With DFT-HSE06, we obtain for Ge2 O5 Ra1 (Cmce, #64) a computed band gap of 3.78 eV.
With DFT-HSE06, we obtain for Mg1 Nb2 O15 Pb5 Ti2 (Cm, #8) a computed band gap of 3.37 eV.
With G0W0 with the Bethe-Salpeter equation (from r2SCAN), we obtain for Ba1 O5 Si2 (Pnma, #62) (remark: estimated for the indirect exciton, with the direct one at 7.28 eV) a computed optical bandgap at the G0W0/BSE level of 7.11 eV.
With r2SCAN+rVV10, we obtain for Bi1 O7 Sr4 (P2_1, #4) (remark: the magnetic order is undecided) a magnetic moment of 0.08 Bohr magnetons per atom.
With r2SCAN+U, we obtain for La4 O22 Si4 Ti5 (C2/m, #12) a ρ of 4.89 g/cc and an energy above the convex hull of competing phases of -17 meV/atom.
Calculations on the (10-2) facet of Ga2 Se6 Zn3 (C2, #5) with DFT-r2SCAN yield an ionization potential of 5.87 eV.
Calculations on R-phase BiFeO3 with r2SCAN+U yield a shear modulus G of 45 GPa and a Young's modulus of elasticity of 118 GPa.
With DFT-r2SCAN, we obtain for the (20-23) facet of Hf2 In1 N1 (P6_3/mmc, #194) a surface energy per unit area of 1.66 J/m².
With DFT-r2SCAN, we obtain for K1 Pt1 Sn2 (Cmcm, #63) a magnetic moment of 0.00 Bohr magnetons per atom.
Calculations on the (001) facet of Ag2 Cd1 Si1 Te4 (I-42m, #121) with band alignment (HSE06, as a correction to r2SCAN+rVV10) yield a HSE06 driving force for photocatalytic H₂ evolution at pH 7 of 0.28 eV, an OER driving force of photogenerated holes at pH 7 from HSE06 of -0.26 eV and a lesser of the H₂ and O₂ evolution margins in neutral water at the lowest-energy facet with the HSE06 hybrid functional of -0.26 eV.
Calculations on the (10-1) facet of C3 O2 Zr6 (C2/m, #12) with DFT-r2SCAN yield a surface energy per unit area of 1.72 J/m².
Calculations on tetragonal Na3PS4 (P-42_1c, #114) with DFT-r2SCAN yield a V/N of 21.3 A^3/atom. Measurements on it find a volume of 21.44 Å³/atom (300 K, diffraction).